Simulation summary

Zn4MoTi [P4/mmm, No. 123] by DFT-PBEsol -> volume 14.2 Å³ per atom
Rb3RhH6 [Fm-3m], -0.8% uniaxial strain along [110] by WC -> volume 16.0 Å³ per atom
Mg2Cd2STe2Se [Amm2, No. 38] by MS0 -> volume 29.8 Å³ per atom
Ti6O [P-31m], +2.4% uniaxial strain along [0001] by DFT-PBEsol -> volume 15.0 Å³ per atom [experiment: unstrained Ti6O (P-31m): volume = 15.43 Å³/atom (diffraction)]
ScMgNO [P4/mmm, No. 123], +1.2% axial strain in the [001] direction by DFT-PBEsol -> volume 10.5 Å³ per atom
MoCo3 [Pmmn] by DFT-PBEsol -> volume 11.1 Å³ per atom [experiment: MoCo3 (P63/mmc): volume = 11.69 Å³/atom (diffraction)]
Zn3Pb2S2Te3 [R3m, No. 160] by DFT-r2SCAN -> volume 30.8 Å³ per atom
Mn3CaO6 [R3, No. 146] by PET-OMat-S (machine-learned potential) -> volume 11.4 Å³ per atom [experiment: Mn3CaO6 (P21/c): volume = 10.85 Å³/atom (diffraction)]
MoNbHfN3 [P312, No. 149] by DFT-r2SCAN -> volume 10.9 Å³ per atom
GaMo6Si [Pm-3, No. 200] by TPSS -> volume 14.9 Å³ per atom
CuV2S4 [Imm2, No. 44], under an applied pressure of 10 GPa by DFT-r2SCAN -> volume 15.0 Å³ per atom
ZrSiO4 [F-43m, No. 216] by rigid-ion Morse (force field) -> volume 24.4 Å³ per atom [experiment: ZrSiO4 (I41/amd): volume = 10.88 Å³/atom (diffraction)]